DFT results

We ran r²SCAN+rVV10 on InB4N2P3 (R3m) and found that its cell volume per atom is 11.2 Å^3/atom.
We ran r2SCAN on PuCu2Si2 (No. 139) and found that its cell volume per atom is 15.9 Å^3/atom.
We ran HSE06+D3(BJ) on ordered Zr0.5Ti0.5Se2 (No. 10) (-2% biaxial strain in the (001) plane) and found that its cell volume per atom is 21.3 Å^3/atom. As measured, unstrained Zr0.5Ti0.5Se2 (P2/m) has a volume of 23.13 Å³/atom (diffraction).
When C26H18Se2 (No. 2) is calculated with rVV10 (remark: doubtful: the cell isn't fully relaxed), the cell volume per atom is 10.4 Å^3/atom. In the lab, it shows a volume of 11.06 Å³/atom (292 K, diffraction).
When Rh5Al3 (Cmmm) is calculated with MACE-MPA-0 (machine-learned potential), the cell volume per atom is 13.9 Å^3/atom.
When La2Ru2PbSi (P4mm) is calculated with HSE12s+SOC, the cell volume per atom is 23.6 Å^3/atom.
We ran SevenNet-0 (machine-learned potential) on Mn2CrSnS6 (R3) and found that its cell volume per atom is 18.6 Å^3/atom.
When Sr2IrBiO6 (P-1) is calculated with PBEsol (remark: not the ground state), the cell volume per atom is 14.1 Å^3/atom.
When Pb3P2Se6 (No. 147) (-1% uniaxial strain along [1-100]) is calculated with HSE06, the cell volume per atom is 28.8 Å^3/atom.
When calcite-type gallium borate is calculated with PBEsol, the cell volume per atom is 8.6 Å^3/atom. When GaBO3 (R-3c) is measured, the volume is 8.53 Å³/atom (100 K, diffraction).
When LaAlS3 (No. 221) is calculated with r²SCAN+D3(BJ), the cell volume per atom is 19.9 Å^3/atom.
When Cu2ZnGeS2Te2 (No. 5) (-1.2% biaxial strain in the (001) plane) is calculated with PBEsol, the cell volume per atom is 21.8 Å^3/atom.
We ran PBEsol on thortveitite-type magnesium pyroarsenate (No. 12) (+1% uniaxial strain along [010]) and found that its cell volume per atom is 11.9 Å^3/atom. Experimentally, unstrained Mg2As2O7 (C2/m) has a volume of 11.77 Å³/atom (diffraction).
We ran PET-OMat-S+D3(BJ) (machine-learned potential) on AlGaWO6 (No. 163) and found that its cell volume per atom is 10.1 Å^3/atom.
We ran vdW-DF2 on Zr6ZnSb2 (No. 189) and found that its cell volume per atom is 23.5 Å^3/atom.
We ran optPBE-vdW on La3RuSn (No. 221) (at 1 GPa) and found that its cell volume per atom is 32.2 Å^3/atom.
We ran SevenNet-0 (machine-learned potential) on ScGaH4F2 (No. 139) and found that its cell volume per atom is 13.2 Å^3/atom.
We ran HSE06 on Y2PN2 (No. 139) and found that its cell volume per atom is 16.8 Å^3/atom.
When SrPdCu4 (No. 187) (+1.5% biaxial strain in the (0001) plane) is calculated with N12, the cell volume per atom is 16.5 Å^3/atom.
When Si5C (No. 10) is calculated with r2SCAN, the cell volume per atom is 16.5 Å^3/atom.
When La2PtAuGa4Al8 (No. 139) is calculated with PBEsol, the cell volume per atom is 18.9 Å^3/atom.
When ScPtCuTl (F-43m) is calculated with r²SCAN+SOC, the cell volume per atom is 17.3 Å^3/atom.
We ran optB86b-vdW on HfNbN (P4/nmm) and found that its cell volume per atom is 14.0 Å^3/atom.
When C7H6ClNO4S (No. 2) (-1.5% uniaxial strain along [001]) is calculated with rVV10 (remark: doubtful: the cell may not be fully relaxed), the cell volume per atom is 10.7 Å^3/atom. Experimentally, unstrained C7H6ClNO4S (P-1) has a volume of 11.39 Å³/atom (298 K, diffraction).